DFT results

[DFT-PBEsol] nickel rhodium silicide (NiRhSi4) [P4/mmm]: average volume per atom = 13.9 Å³ per atom
[PBEsol+DMFT] AlRhPdZn intermetallic [Imm2]: maximum long-time d-shell magnetic moment in the paramagnetic phase = 0.045 μ_B, maximum instantaneous local moment of a d shell = 1.071 μ_B, quasiparticle mass enhancement = 1.058
[SCAN] CdAlAsSe [R3m], ε_biax = -1% in the (0001) plane: average volume per atom = 25.0 Å³ per atom
[DFT-PBEsol] RbScO2 [P63/mmc], -1% uniaxial strain along [1-100]: total (electronic + ionic) dielectric constant = 17.8
[DFT-PBEsol] ordered Ga0.4Al0.6P0.8As0.2 [Imm2], +2.4% biaxial strain in (010), no Poisson relaxation: total (electronic + ionic) dielectric constant = 12.1
[hybrid DFT (HSE06)] strontium scandium silver oxide (Sr2ScAgO4) [P4/mmm]: average volume per atom = 16.9 Å³ per atom
[DFT (r2SCAN)] rubidium lithium zinc sulfide (RbLiZnS2) [C2/c], ε_biax = +3% in the (100) plane: unit-cell parameter a = 7.429 Å, b = 11.51 Å, lattice constant c = 6.517 Å, theoretical density = 3.211 g/cm3, mean distance to the closest neighbouring atom = 2.611 Å, d_min(Zn–first shell) = 2.379 Å
[DFT (r2SCAN)] Ag2HgPbSe2Te2 [Fmm2] (remark: without LO-TO splitting): highest phonon wavenumber at q = 0 (without LO–TO splitting) = 164 cm-1
[DFT-PBEsol] CoAlSi [P21/m]: average volume per atom = 13.3 Å³ per atom
[hybrid DFT (HSE06)] YSeCl [F-43m], lattice parameters set to LaSeCl values: calculated direct gap Eg,dir = 3.479 eV, median of the optical transition energies = 6.401 eV
[mBEEF] lithium gold hydride (LiAuH2) [R-3m]: average electron effective mass = 0.11 mₑ
[DFT (r2SCAN)] ordered Mg0.75Cd0.25Se [R-3m]: average volume per atom = 21.1 Å³ per atom
[PET-OMat-S (machine-learned potential)] niobium molybdenum germanide (NbMoGe4) [C2/m]: G_Hill = 108.4 GPa, E_VRH = 258.5 GPa, Poisson's ratio (Hill) = 0.192, aggregate compressional wave velocity VP = 5.857 km/s, polycrystalline shear wave velocity = 3.615 km/s, Debye temperature derived from elastic moduli = 471.2 K
[TPSS] TiPd2 intermetallic [I4/mmm], uniaxially strained by -2% along [001]: electronic DOS in a window of about ±0.2 eV centered on the Fermi energy = 0.693 states/eV per atom, Fermi-surface average of vF = 3.167 10⁵ m/s, E_strain = 3.226 meV per atom, uniaxial stress (tension positive) = -3.307 GPa
[r2SCAN+D4] calcium aluminum telluride (CaAl2Te4) [P4/nbm], +1% biaxial strain in (001), no Poisson relaxation: calculated band-gap energy = 1.74 eV
[DFT-PBEsol] ordered Ga0.75Al0.25P0.75Sb0.25 [R3m]: polycrystalline shear wave velocity = 3.216 km/s, Debye temperature derived from elastic moduli = 378.7 K
[PET-OMAD-S (machine-learned potential)] ordered Cd0.5Zn0.5PbAs2 [I-4]: bulk modulus B0 = 48 GPa
[DFT (r2SCAN)] ScAuS2 [P3m1] (remark: doubtful: two programs disagree under PBEsol): hole eff. mass (directional harmonic avg.) = 0.441 mₑ
[PBEsol+SOC] FrCsAgGaCl6 [F-43m] (remark: doubtful): hole eff. mass (directional harmonic avg.) = 0.672 mₑ
[DSH] calcium magnesium oxide [P3121]: calculated band-gap energy = 6.87 eV
[DFT (LDA)] Ru3Pt2Ni [P4/mmm], +1.5% biaxial strain in the (100) plane (remark: without LO-TO splitting): highest phonon wavenumber at q = 0 (without LO–TO splitting) = 239 cm-1
[DFT (r2SCAN)] Au3Sn [P63/mmc]: theoretical density = 15.23 g/cm3, mean distance to the closest neighbouring atom = 2.862 Å, unit-cell parameter a = 5.741 Å, lattice constant c = 5.422 Å, mean distance d_avg of the 12 nearest atoms from the Au site = 3.023 Å
[DD-RSH-CAM] copper zinc iodide (Cu2ZnI4) [I-42m], [100] axis strained by +2%, remaining dimensions unchanged: calculated band-gap energy = 4.17 eV; vs experiment: Cu2ZnI4 (I-42m): band gap 3.1 eV (film, optical absorption)
[r2SCAN+D3(BJ)] calcium chloride [R-3m]: calculated band-gap energy = 5.76 eV; vs experiment: CaCl2 (Pnnm): band gap 10.5 eV (single crystal, XPS and quantum yield)